DFT results

an estimate of Ce³⁺'s light (PBEsol ΔSCF and a learned potential's force constants, scaled to measurement) run on La4Al6O15 (C2/c) finished: estimated energy of Ce³⁺'s 5d-4f emission = 3.51 eV
r²SCAN run on Zr4MoNi (F-43m) finished: bulk modulus = 126 GPa
r²SCAN run on Hf2CoAs (P21/m), (20-1) surface finished: surface energy = 1.76 J/m²
a search for surface states (r²SCAN) run on MgSnP2 (I-42d) (remark: may differ on a face or cut of like energy) finished: calculated reach of empty surface states into the gap = 0.44 eV, calculated reach of filled surface states into the gap = 0.00 eV, calculated part of the gap that surface states fill = 0.44 eV
r²SCAN+rVV10 run on LiGeSbTe3 (P3m1) finished: net magnetic moment = 0.00 μB per atom
HSE run on La3SnN2 (C2/m) finished: volume = 26.6 Å³ per atom
r²SCAN+rVV10 run on CdAlSbSe (Pca21), (010) surface plane finished: ionization potential = 5.14 eV
r²SCAN run on CrMn2AlB4 (Pmmm), (103) surface plane finished: work function = 4.73 eV